| compound | symmetry | experiment | functional | longitudinal speed of sound [km/s] | transverse speed of sound [km/s] | Debye temperature [K] |
|---|---|---|---|---|---|---|
| trirutile CoSb2O6 | - | - | optB88-vdW | 6.71 | 3.64 | 522 |
| orthopyroxene MnGeO3 | - | Debye temperature = 230 K (orthopyroxene (enstatite type), calorimetric, from heat capacity between 15.6 and 29 K); MnGeO3 (ilmenite structure, R-3): longitudinal speed of sound = 6.96 km/s (polycrystal), transverse speed of sound = 3.61 km/s (polycrystal) | r2SCAN | 5.79 | 3.04 | 438 |
| rhombohedral B4C | - | longitudinal speed of sound = 14.14 km/s (ceramic, ultrasonic), transverse speed of sound = 8.9 km/s (polycrystal, ultrasonic), Debye temperature = 1480 K (polycrystal, from elastic constants, ultrasonic pulse-echo overlap) | r2SCAN | 14.0 | 8.71 | 1462 |
| H-phase Ti2AlC | - | longitudinal speed of sound = 8500 m/s, or 8.5 km/s (211 MAX phase), transverse speed of sound = 5400 m/s (211 MAX phase), Debye temperature = 732 K (polycrystal, from elastic constants, ultrasonic speeds of sound) | AM05 | 8.66 | 5.43 | 746 |
| alpha-Ta | - | longitudinal speed of sound = 4100 m/s (bcc), transverse speed of sound = 2.09 km/s, Debye temperature = 246 K | SCAN | 4.04 | 1.79 | 231 |
| PrNi5 | P6/mmm, no. 191 | Debye temperature = 230 K (hexagonal) | PBE | 5.16 | 2.73 | 373 |
| PbF2 | Fm-3m | longitudinal speed of sound = 3.431 km/s (fluorite, single crystal, 300 K, Hill average of single-crystal constants, ultrasonic pulse), transverse speed of sound = 1.7 km/s (fluorite, 298 K, Hill average of single-crystal elastic constants, resonance), Debye temperature = 218.8 K (fluorite, 298 K, from elastic constants, from room-temperature elastic constants, Hill average, resonance) | LDA | 3.83 | 1.75 | 231 |
| Fe2As | P4/nmm | Debye temperature = 296 K (polycrystal, calorimetric, low-temperature specific heat) | PBEsol | 5.24 | 2.32 | 334 |
| hcp Zn | - | longitudinal speed of sound = 4.17 km/s (polycrystal, 293 K), transverse speed of sound = 2440 m/s (rolled), Debye temperature = 308 K (calorimetric, from low-temperature specific heat) | r2SCAN | 4.29 | 2.42 | 321 |
| rutile SnO2 | P4_2/mnm, no. 136 | longitudinal speed of sound = 7.062 km/s (rutile, 298 K, Hill average from single-crystal constants, ultrasonic pulse), transverse speed of sound = 3.84 km/s (rutile), Debye temperature = 570 K | BLYP | 6.41 | 3.56 | 490 |
| PbTaSe2 | P-6m2, no. 187 | Debye temperature = 161 K (from the low-temperature heat capacity, on a single crystal) | r2SCAN+D3 | 3.26 | 1.57 | 158 |
| CaMgSi | Pnma, no. 62 | - | revPBE | 6.76 | 4.21 | 481 |
| YTe3 | Cmcm | Debye temperature = 183.8 K (single crystal, calorimetric, relaxation calorimetry) | revTPSS | 3.25 | 1.89 | 192 |
| α-WC | - | longitudinal speed of sound = 6655 m/s, transverse speed of sound = 3980 m/s, Debye temperature = 453 K | optB86b-vdW | 7.06 | 4.29 | 643 |
| CeTe3 | Cmcm, no. 63 | - | revTPSS | 3.04 | 1.80 | 180 |
| CdSiP2 | I-42d | Debye temperature = 282 K (chalcopyrite) | revPBE | 5.66 | 3.18 | 373 |